DFT results

At the HLE17 level, K on the Rb site in Rb2LiCrBr6 (rubidium lithium chromium bromide) (P-3m1) (1 out of 6) shows a net spin moment of the cell of 9 μB and a largest spin moment on one atom of 3.358 μB.

At the r²SCAN+D3(BJ) level, Hf2PS2 (C2/m, #12) shows a density of states within about 0.4 eV of the Fermi level of 0.281 states/eV per atom.

At the DFT-r2SCAN level, Ag substituting for Cu (next to 10 Cu and 2 Ti) in TiCu8 (I4/mmm) (1 in 24) shows a lattice constant a of 7.791 Å, a lattice constant c of 3.639 Å, a mean distance from the doped site to its 12 nearest neighbours of 2.637 Å and a change in volume per atom of 1.888 %.

According to DFT-PBEsol, FeCo3Pd2 (P3m1) has a density of states within about 0.2 eV of the Fermi level of 0.953 states/eV per atom, a spin polarisation near the Fermi level of -64.76 % and a largest spin moment on one atom of 2.623 μB.

According to SCAN+rVV10, the point defect Be(B) in Li2AlBS4 (I-4, #82) (on 1 of 8 sublattice sites) (remark: doubtful: it includes the strain energy of another functional's geometry) has a substitution energy of 0.33 eV.

At the HISS+SOC level, the (101) surface of YGeS (P4/nmm) (10.3 Å film) (remark: doubtful: it includes the strain energy of another functional's geometry) shows a surface energy of 0.86 J/m2.

According to LAK, a (110) slab of Cu2SiSeTe2 (Cmc2_1, #36) (12.1 Å thick) has an electron affinity of 4.52 eV.

At the PET-OMat-S (machine-learned potential) level, Sc4IrRh3Pt4Zn4 (P-43m, #215) shows a shear modulus (Hill average) of 43.86 GPa, a Young's modulus (Hill average) of 120.2 GPa, a highest zone-centre vibration of the computed cell of 290.4 cm⁻¹, an energy of mixing from ScRhPtZn and ScIrPtZn in the F-43m structure of -0.033 meV/atom and a Poisson's ratio (Hill average) of 0.371.

According to DFT (LDA), the neutral point defect Mg(Y) in D019 Mg3Y (P6_3/mmc, #194) (Y-rich environment, 24 atoms per supercell) (remark: doubtful: it includes the strain energy of another functional's geometry) has a defect formation energy of 0.89 eV.

According to MACE-MPA-0 (machine-learned potential), ZrNbW2N4 (P-6m2, #187) (remark: doubtful: it relaxed to a cell whose proportions differ from the given one's by over 8%) has an elastic constant C44 of 112.3 GPa, a Poisson's ratio (Hill average) of 0.356, a longitudinal speed of sound in a polycrystal of 5.438 km/s, a transverse speed of sound in a polycrystal of 2.571 km/s and an elastic Debye temperature of 389.3 K.

At the RPA@r²SCAN level, Fe4SiGe3 (Im-3m) shows an energy of mixing from FeSi and FeGe in the Pm-3m structure of 11.79 meV/atom.

At the DFT-r2SCAN level, CuAg3Bi2O6 (Pc) shows a bulk modulus of 97 GPa.

At the DFT-HSE06 level, the neutral point defect v(Y) (6-fold site) in Y4GaN3 (P6_3/mmc, #194) (supercell of 48 atoms) (remark: doubtful) shows a density of states within about 0.4 eV of the Fermi level of 0.154 states/eV per atom.

At the LAK level, AlGa3S4I4 (Cm) shows a hole mass (harmonic mean over directions) of 0.800 m_e.

According to DFT-HSE06, a neutral S interstitial in Y3SeS2 (P-3m1) (24-atom cell) has a density of states within about 0.4 eV of the Fermi level of 0.363 states/eV per atom.

At the r²SCAN+D3(BJ) level, YSI (Pmmn, #59) (remark: doubtful) shows a mean electron mass of 0.73 m_e.

At the r²SCAN+SOC level, the neutral point defect v(Pd) in Pd4Au3Al (I4/mmm, #139) (32-atom simulation cell, with respect to the elemental phases) (remark: doubtful: it includes the strain energy of another functional's geometry) shows a defect formation energy of 1.14 eV.

At the DFT-r2SCAN level, the neutral point defect S(Tl) in Fe2TlS2 (I4/mmm, #139) (supercell of 25 atoms) shows a density of states within about 0.4 eV of the Fermi level of 0.413 states/eV per atom.

At the optB88-vdW level, a neutral Y-on-Rh antisite (site 2 of 3) in Y4Rh3Bi8 (P-4m2) (30-atom cell) shows a density of states within about 0.4 eV of the Fermi level of 0.634 states/eV per atom.

At the PET-OMat-S (machine-learned potential) level, the point defect P(C) (next to 2 Hf and 4 V) in Hf2VC3 (I4/mmm, #139) (on 1 of 15 sublattice sites) shows a substitution energy of -0.32 eV.

According to DFT-r2SCAN, Y substituting for Ti in TiRh3 (Pm-3m) (12.5% Y) has a lattice constant a of 3.846 Å, a mean distance from the doped site to its 12 nearest neighbours of 2.810 Å and a change in volume per atom of 2.013 %.

At the DFT-PBEsol level, a (100) slab of ordered In0.8Ga0.2As0.8Sb0.2 (I-4m2, #119) (8.6 Å thick) shows a surface energy of 0.50 J/m2.

According to HSE12s, Ti2Pt3Cu3 (R32) has a density of states within about 0.2 eV of the Fermi level of 0.298 states/eV per atom.

According to BEEF-vdW, the neutral point defect v(Sb) in Ge2SbS3 (P-1, #2) (36-atom simulation cell, with respect to the elemental phases) (remark: doubtful: it includes the strain energy of another functional's geometry) has a defect formation energy of -0.17 eV.

According to DFT-HSE06, the (001) surface of SrMoO4 (P21/c) (3.5 Å film) has a surface energy of 0.32 J/m2.

According to DFT-r2SCAN, the neutral point defect v(Sr) in cubic strontium ferrate(IV) (35-atom simulation cell, with respect to the elemental phases) has a defect formation energy of 8.93 eV.

According to HISS, a (001) slab of Fr2HgF2Cl2 (I4/mmm, #139) (8.0 Å thick) has a calculated band gap of 4.69 eV.

According to TM, L12 MnPt3 has a density of states within about 0.4 eV of the Fermi level of 0.802 states/eV per atom and a largest spin moment on one atom of 3.815 μB. As measured, it has an ordered moment of 3.6 μB (for Mn).

According to DFT-r2SCAN, the point defect Bi(V) in ScVO4 (scandium vanadate) (C2/c, #15) (on 1 of 4 sublattice sites) has a calculated widest gap near the Fermi level of 2.293 eV and a calculated gap between filled and empty levels of 2.293 eV. Experiment gives undoped ScVO4 (I41/amd) an optical gap of 3.49 eV (77 K, lowest band of the luminescence excitation spectrum).

At the DFT-HSE06 level, the neutral point defect Se(Te) in TaWSe3Te (Imm2, #44) (24-atom simulation cell, with respect to the elemental phases) (remark: doubtful: it includes the strain energy of another functional's geometry) shows a defect formation energy of -0.70 eV.

According to r²SCAN+SOC, a (111) slab of Rh3Ga (Pm-3m, #221) (10.9 Å thick) has a density of states within about 0.2 eV of the Fermi level of 1.188 states/eV per atom.

According to DFT-r2SCAN, the neutral point defect v(N) (site 4 of 4) in In3N2As (Cm, #8) (supercell of 36 atoms) has a mean outward shift of the defect site's first shell of neighbours of -0.047 Å and a largest shift of a host atom of 0.184 Å.